Calculated properties

Al4GeO8 [C2/m] by DFT-LDA → hole conductivity effective mass (directional harmonic mean) 5.127 m₀
ordered PbS₀.₅Se₀.₅ [R-3m, No. 166] by DFT (PBE) → average volume per atom 29 A^3/atom
rocksalt hafnium nitride, (001) biaxial strain, ε = +2.25% by r2SCAN meta-GGA → lowest Γ-point phonon frequency excluding acoustic modes (imaginary reported as negative) 434.1 cm-1
InAlP2 [P-4m2] by GW (G0W0 from PBE) → calculated band gap E_g 2.0 eV; vs experiment: Al0.5In0.5P (alloy, F-43m): smallest direct gap = 2.61 eV (film, 6e+17 carriers per cm³, p-type cladding layer in laser structure, photoreflectance)
VNbSe₄ [Cmmm, No. 65] by DFT-LDA → density of states N(E) averaged over approximately E_F ± 0.2 eV 0.737 states/eV per atom, spin polarization near the Fermi level 11.44 %, maximum local spin moment 0.265 Bohr magnetons
VPd3 [Pm-3m] by DFT-LDA (remark: not the ground state) → magnetic moment per atom 0.3 μB per atom
InAl2Sb3 [P3m1] by PBE0@PBE → calculated E_g (direct) 1.756 eV
LiCaSb [P4/nmm], +3% biaxial strain in the (001) plane by DFT (PBEsol) → strain energy per atom 8.782 meV atom⁻¹, average in-plane normal stress (+ tensile, − compressive) 1.878 GPa
ScNbFe₄ [F-43m, No. 216] by SevenNet-0 (machine-learned potential) → formation energy per atom -0.3 eV per atom
RhCo₂ [P-3m1, No. 164] by DFT (PBE) → magnetic moment per atom 1.4 μB per atom
ZnAl2Se2Te2 [C2] by DFT (PBE) → average volume per atom 29 A^3/atom
rutile VO2 [P42/mnm], +2.4% biaxial strain in the (110) plane by PBE+rVV10L → magnetic moment per atom 0.3 μB per atom
YBiAl2O6 [I-42m] by MACE-MPA-0+D3(BJ) (machine-learned potential) (remark: without LO-TO splitting) → highest-frequency Γ mode without LO–TO splitting 760 cm-1
cubic CaZrO3 [Pm-3m] by HSE06 hybrid DFT → calculated E_g (direct) 5.348 eV
SrBi₂SnO₆ [R32, No. 155] by LAK → calculated band gap E_g 1.1 eV
Ga2AlAs3 [Cm] by TPSS (remark: doubtful: it includes the strain energy of another functional's geometry) → formation energy per atom -0.4 eV per atom
ThRh₂ [P6₃/mmc, No. 194], at p = 6 GPa by r2SCAN+SOC → average volume per atom 18 A^3/atom; vs experiment: ThRh2 (P63/mmc) at ambient pressure: volume = 18.09 Å³/atom (diffraction)
Ba₃SnNb₂O₉ [P-3m1, No. 164] by DFT (PBE) (remark: doubtful: it includes the strain energy of another functional's geometry) → formation energy per atom -2.6 eV per atom
ZrGeO4 [P-4m2] by DFT-LDA → calculated E_g (direct) 1.047 eV
Ce2CoO4 [I4/mmm] by MACE-MPA-0 (machine-learned potential) → K_0 136 GPa
δ-WN [P-6m2] by r2SCAN meta-GGA → density of states N(E) averaged over approximately E_F ± 0.2 eV 0.491 states/eV per atom, mean carrier speed at the Fermi energy 7.317 10⁵ m/s
TaNb3As2P2 [Cm], +2% biaxial strain in the (001) plane by DFT (PBEsol) → strain energy per atom 11.26 meV atom⁻¹, average in-plane normal stress (+ tensile, − compressive) 5.524 GPa
C11b niobium disilicide by optB88-vdW → density of states N(E) averaged over approximately E_F ± 0.2 eV 0.324 states/eV per atom
indium antimonide-I by RPBE → average volume per atom 38 A^3/atom; vs experiment: volume = 34.12 Å³/atom (diffraction)